Mn2Co2RhSb2 (space group P-4m2) by r²SCAN -> largest atomic moment 3.78 μB, magnetisation 0.00 T, size of the spin polarisation at Fermi level 0.00 %, lead of parallel spins over the best other order -10 meV per magnetic atom
CaLa2Co2Si3O12 (space group I41/acd) by r2SCAN+U (remark: the magnetic order is undecided) -> largest atomic moment 2.64 μB, magnetisation 0.00 T, lead of parallel spins over the best other order -1 meV per magnetic atom
Gd8Y4Al17Si3O45N3 (space group P1) by r²SCAN (remark: the magnetic order is undecided) -> largest atomic moment 6.87 μB, magnetisation 0.00 T, lead of parallel spins over the best other order -1 meV per magnetic atom
CaNi2O4 (space group Pbcm) by HSE06 (remark: the magnetic order is undecided) -> largest atomic moment 0.90 μB, magnetisation 0.00 T, lead of parallel spins over the best other order 0.0 meV per magnetic atom
Cu11MnSiO4(PO4)3 (space group P1) by r2SCANh -> largest atomic moment 4.07 μB, magnetisation 0.00 T, lead of parallel spins over the best other order -2 meV per magnetic atom
Li2Ni5O6 (space group R-3m) by r2SCAN+U+rVV10 (remark: the magnetic order is undecided) -> largest atomic moment 1.68 μB, magnetisation 0.00 T, lead of parallel spins over the best other order -88 meV per magnetic atom
Fe8Ga (space group R-3) by r²SCAN -> largest atomic moment 2.78 μB, magnetisation 2.22 T, size of the spin polarisation at Fermi level 34 %, lead of parallel spins over the best other order 263 meV per magnetic atom
wolframite nickel tungsten oxide by HSE06 -> largest atomic moment 1.72 μB, magnetisation 0.00 T, lead of parallel spins over the best other order -8 meV per magnetic atom [measured: ordered moment 2.25 μB (single crystal, for Ni, single-crystal neutron diffraction)]
thorium dinitride (space group C2/m) by r²SCAN -> largest atomic moment 0.24 μB, magnetisation 0.00 T, lead of parallel spins over the best other order -74 meV per magnetic atom
Tl2Sr3Mn4O12 (space group C2/m) by r²SCAN -> largest atomic moment 2.40 μB, magnetisation 0.00 T, lead of parallel spins over the best other order -135 meV per magnetic atom
perovskite YTiO3 by r²SCAN -> largest atomic moment 0.65 μB, magnetisation 0.20 T, lead of parallel spins over the best other order 10 meV per magnetic atom [measured: ordered moment 0.753 μB (for Ti, the component along the 7.6 Å axis, at 2 K, by neutron diffraction, on a powder), saturation moment per atom 0.16 μB (orthorhombic GdFeO3-type perovskite, single crystal, magnetometry)]
Cu2TiTeS2 (space group P-3m1) by r²SCAN (remark: the magnetic order is undecided) -> largest atomic moment 0.63 μB, magnetisation 0.08 T, size of the spin polarisation at Fermi level 74 %, lead of parallel spins over the best other order 0.0 meV per magnetic atom
Cu3W2O8 (space group P-1) by r²SCAN (remark: the magnetic order is undecided) -> largest atomic moment 0.67 μB, magnetisation 0.08 T, lead of parallel spins over the best other order 0.0 meV per magnetic atom
Ti14V8SiCH3Se42 (space group R3) by r2SCAN+rVV10 (remark: the magnetic order is undecided) -> largest atomic moment 2.08 μB, magnetisation 0.07 T, size of the spin polarisation at Fermi level 45 %, lead of parallel spins over the best other order -1 meV per magnetic atom
HfCo2Ni6Pt19Ag6Au2 (space group P-3m1) by r²SCAN (remark: the magnetic order is undecided) -> largest atomic moment 2.23 μB, magnetisation 0.00 T, size of the spin polarisation at Fermi level 0.00 %, lead of parallel spins over the best other order -2.2 meV per magnetic atom
Ag8ZnAl7O16 (space group R-3m) by r²SCAN -> largest atomic moment 0.10 μB, magnetisation 0.03 T, lead of parallel spins over the best other order 40 meV per magnetic atom
paramontroseite VO2 (space group Pnma) by r²SCAN -> largest atomic moment 0.85 μB, magnetisation 0.37 T, size of the spin polarisation at Fermi level 100 %, lead of parallel spins over the best other order 14 meV per magnetic atom
ilmenite nickel titanium oxide by HSE06 -> largest atomic moment 1.71 μB, magnetisation 0.00 T, lead of parallel spins over the best other order -2 meV per magnetic atom [measured: ordered moment 2.25 μB (powder, for Ni, neutron diffraction), saturation moment per atom 0.446 μB (in a saturating field, 1.5 K, pulsed-field magnetisation)]
Ni5Al6O8(AsO4)4 (space group C2/m) by r2SCAN+U (remark: the magnetic order is undecided) -> largest atomic moment 1.69 μB, magnetisation 0.06 T, lead of parallel spins over the best other order -6 meV per magnetic atom
Sr2LaCuNi2Te2O12 (space group P21) by r2SCAN+U -> largest atomic moment 1.70 μB, magnetisation 0.00 T, lead of parallel spins over the best other order -16 meV per magnetic atom
Pa2Sc6C7 (space group Fm-3m) by r²SCAN (remark: the magnetic order is undecided) -> largest atomic moment 0.13 μB, magnetisation 0.10 T, size of the spin polarisation at Fermi level 29 %
Gd2ZrO5 (space group Cmcm) by r²SCAN -> largest atomic moment 6.83 μB, magnetisation 0.00 T, lead of parallel spins over the best other order -4 meV per magnetic atom
ReB6O12 (space group P-1) by r²SCAN (remark: the magnetic order is undecided) -> largest atomic moment 0.43 μB, magnetisation 0.06 T, lead of parallel spins over the best other order 0.0 meV per magnetic atom
CsCu6O8 (space group Cmmm) by r²SCAN -> largest atomic moment 0.49 μB, magnetisation 0.00 T, size of the spin polarisation at Fermi level 0.00 %, lead of parallel spins over the best other order -6 meV per magnetic atom
lithium manganese(II) phosphate (space group Cmcm) by r2SCAN+U -> largest atomic moment 4.25 μB, magnetisation 0.00 T, lead of parallel spins over the best other order -15 meV per magnetic atom [measured: LiMnPO4 (olivine, Pnma): ordered moment 5.2 μB (for Mn, neutron diffraction)]
MgV3O6 (space group P1) by r2SCAN+U+rVV10 -> largest atomic moment 1.46 μB, magnetisation 0.00 T, lead of parallel spins over the best other order -14 meV per magnetic atom
Cs2Rb6H3O (space group R-3m) by r2SCAN+rVV10 -> largest atomic moment 0.02 μB, magnetisation 0.02 T, size of the spin polarisation at Fermi level 6 %
Gd8Ta7WO32 (space group C2) by r²SCAN (remark: the magnetic order is undecided) -> largest atomic moment 6.87 μB, magnetisation 0.52 T, lead of parallel spins over the best other order -2 meV per magnetic atom
Ba2LaFe3O8 (space group P4/mmm) by r2SCAN+U -> largest atomic moment 3.88 μB, magnetisation 0.00 T, lead of parallel spins over the best other order -242 meV per magnetic atom
Ag20Bi2RhThF32 (space group I-42m) by r²SCAN (remark: the magnetic order is undecided) -> largest atomic moment 2.26 μB, magnetisation 0.04 T, lead of parallel spins over the best other order 0.0 meV per magnetic atom
Ti6RhGa (space group Pm-3) by r²SCAN -> largest atomic moment 0.44 μB, magnetisation 0.33 T, size of the spin polarisation at Fermi level 22 %, lead of parallel spins over the best other order 7 meV per magnetic atom
Co21Si2C6 (space group Fm-3m) by GGA-PBEsol -> largest atomic moment 1.62 μB, magnetisation 0.72 T, size of the spin polarisation at Fermi level 14 %, lead of parallel spins over the best other order 26 meV per magnetic atom